First-principles data

| formula | symmetry | observed | theory | electronic band gap at the HSE06 level [eV] |
|---|---|---|---|---|
| CaIn2P2 | P6_3/mmc, hexagonal | - | HSE06 hybrid DFT | 1.12 |
| FeO(OH)2 | P1, triclinic | - | HSE06 hybrid DFT | 1.82 |
| TlCrS2 | R3m, rhombohedral | - | HSE06 hybrid DFT | 0.36 |
| LiMn2SbO6 | R3, rhombohedral | - | HSE06 hybrid DFT | 2.44 |
| BaFeO3 | P6_3mc, hexagonal | - | HSE06 hybrid DFT | 1.52 |
| CdMnO2 | I-42d, tetragonal | - | HSE06 hybrid DFT | 1.04 |
| BaAg3(PO4)2 | C2/m, monoclinic | - | HSE06 hybrid DFT | 1.79 |
| Cs2FeO(PO4) | Cc, monoclinic | - | HSE06 hybrid DFT | 4.20 |
| AgNiCl4 | P2/m | - | HSE06 hybrid DFT | 0.92 |
| KMnO2 | Pmc21 | - | HSE06 hybrid DFT | 3.79 |
| FeTcO4 | C2/m, monoclinic | - | HSE06 hybrid DFT | 0.00 |
| EuB4O7 | Pmn2_1, orthorhombic | - | HSE06 hybrid DFT | 4.83 |
| Cs2TlNiO4 | Cmc2_1, orthorhombic | - | HSE06 hybrid DFT | 2.78 |
| Mn5O8 | C2/m, monoclinic | - | HSE06 hybrid DFT | 2.45 |
| CsRuO3 | P-6m2 | - | HSE06 hybrid DFT | 2.57 |
| Li5V3O8 | C2, monoclinic | - | HSE06 hybrid DFT | 1.88 |
| Cs2CdSnPo4 | I-42m, tetragonal | - | HSE06 hybrid DFT | 1.15 |
| CaCrP | P4/nmm | - | HSE06 hybrid DFT | 0.10 |
| NbV2O6 | P4_2/mnm, tetragonal | - | HSE06 hybrid DFT | 0.91 |
| BaGe2 | Imma, orthorhombic | BaGe2 (orthorhombic, Pnma): band gap 1.0 eV | HSE06 hybrid DFT | 0.00 |
| Mn2O3 | R-3, rhombohedral | Mn2O3 (ζ, perovskite, P-1): band gap 0.45 eV (direct) | HSE06 hybrid DFT | 2.20 |
| rhodochrosite (MnCO3) | - | - | HSE06 hybrid DFT | 5.36 |
| HgVCl3 | Cmcm | - | HSE06 hybrid DFT | 1.01 |
| Sr2CuO2Cl2 | I4/mmm, tetragonal | optical gap 2.0 eV (roughly, at the peak of the charge-transfer exciton, at an unstated temperature, from the optical absorption spectrum) | HSE06 hybrid DFT | 2.75 |
| Rb3VF5 | P4/mmm, tetragonal | - | HSE06 hybrid DFT | 3.00 |
| NaIn5Se5S3 | R3m, rhombohedral | - | HSE06 hybrid DFT | 0.85 |
| CsOsTeO6 | P4_122, tetragonal | - | HSE06 hybrid DFT | 1.85 |
| VMoNF5 | P4cc | - | HSE06 hybrid DFT | 2.32 |
| Cs2MnCl5 | P4/mmm, tetragonal | - | HSE06 hybrid DFT | 2.32 |
| NaEuYF6 | P3 | - | HSE06 hybrid DFT | 3.21 |
| LiCr2O4 | Pmc2_1, orthorhombic | - | HSE06 hybrid DFT | 0.81 |
| monoclinic BiMnO3 | C2/c, monoclinic | band gap 0.9 eV (monoclinic distorted perovskite, powder, soft X-ray emission and absorption) | HSE06 hybrid DFT | 0.31 |